We ran PBEsol on lead manganese tungstate (C2/m, #12) (spins up-up-down) and found that its net magnetic moment μ is 0.17 μ_B/atom. When Co2NiSn (P4/mmm) is calculated with PBEsol, the net magnetic moment μ is 0.53 μ_B/atom. We ran r²SCAN-L on DyFe3B2 (P6/mmm, #191) (remark: doubtful: a reported test of magnetic order or of stability may not show what is said of it) and found that its net magnetic moment μ is 1.34 μ_B/atom. We ran LAK on La2FeAlO6 (P4/mmm, #123) and found that its net magnetic moment μ is 0.50 μ_B/atom. When BaSc2FeO6 (R-3, #148) (+2.25% shear strain between [0001] and [1-100]) is calculated with PBEsol, the net magnetic moment μ is 0.20 μ_B/atom. We ran LDA on vanadium monoselenide (Cmcm, #63) and found that its net magnetic moment μ is 0.00 μ_B/atom. When full-Heusler MnCo2Si (+2.4% biaxial strain in the (001) plane, other dimensions held) is calculated with r²SCAN, the net magnetic moment μ is 1.25 μ_B/atom. Experimentally, unstrained MnCo2Si (Fm-3m) has a saturation moment per atom of 1.235 μB (polycrystal, 4.2 K, magnetisation at 70 kOe). When CrCo2Ge (P4/mmm, #123) (-0.8% biaxial strain in the (110) plane) is calculated with r²SCAN, the net magnetic moment μ is 1.00 μ_B/atom. We ran LDA on KMn2H7 (Cmmm) and found that its net magnetic moment μ is 0.60 μ_B/atom. When CrCl3 (Pm-3m) (on the lattice of MoCl3) is calculated with r²SCAN, the net magnetic moment μ is 0.76 μ_B/atom. In the lab, unstrained CrCl3 (rhombohedral low-temperature phase, R-3) shows a saturation moment per atom of 0.75 μB (in a saturating field, 2 K, magnetization). We ran HSE06+D3(BJ) on VSn2S2Te2Se2 (C2/m, #12) and found that its net magnetic moment μ is 0.20 μ_B/atom. When CrPt2Al (P4/mmm, #123) is calculated with HSE06, the net magnetic moment μ is 0.00 μ_B/atom. We ran LDA+SOC on ScFe6Ge4 (R-3m, #166) (spins parallel) and found that its net magnetic moment μ is 0.81 μ_B/atom. When Rb2NaNiF6 (Fm-3m) is calculated with PBEsol, the net magnetic moment μ is 0.10 μ_B/atom. We ran HSE06 on Cs2CrClBr5 (I4mm, #107) (+2.4% biaxial strain in the (001) plane, other dimensions held) and found that its net magnetic moment μ is 0.22 μ_B/atom. When Hf5TaVC3 (P3m1, #156) is calculated with WC, the net magnetic moment μ is 0.12 μ_B/atom.